First-principles data

CsI (space group Fm-3m), -3% biaxial strain in the (001) plane; DFT (r2SCAN) (remark: without LO-TO splitting); highest-frequency Γ mode without LO–TO splitting 78 cm^-1 [lab value: unstrained CsI (Pm-3m): highest zone-centre phonon 63.71 cm⁻¹ (measured phonon dispersion)]
GaB3N2P2 (space group P3m1); GFN1-xTB (tight binding) (remark: without LO-TO splitting); highest-frequency Γ mode without LO–TO splitting 960 cm^-1
Cd6S5Se (space group P3m1); DFT (PBEsol) (remark: without LO-TO splitting); highest-frequency Γ mode without LO–TO splitting 293 cm^-1
MoB2 (space group P63/mmc); MACE-MPA-0 (machine-learned potential) (remark: without LO-TO splitting); highest-frequency Γ mode without LO–TO splitting 837 cm^-1
MgSc₂O₄ (space group I4/mmm, tetragonal); rigid-ion Morse (force field) (remark: without LO-TO splitting); highest-frequency Γ mode without LO–TO splitting 905 cm^-1
ω-titanium, +1% [112̄0] uniaxial strain; PET-OMAD-S (machine-learned potential) (remark: without LO-TO splitting); highest-frequency Γ mode without LO–TO splitting 205 cm^-1
Ag₃AuCl₄ (space group P4̄3m, cubic); PET-OMat-S (machine-learned potential) (remark: without LO-TO splitting); highest-frequency Γ mode without LO–TO splitting 194 cm^-1
wurtzite boron nitride, 8 GPa; DFT (PBE) (remark: without LO-TO splitting); highest-frequency Γ mode without LO–TO splitting 1129 cm^-1 [lab value: BN (hexagonal layered (h-BN), P63/mmc) at ambient pressure: highest zone-centre phonon 1365 cm⁻¹ (powder, Raman spectroscopy)]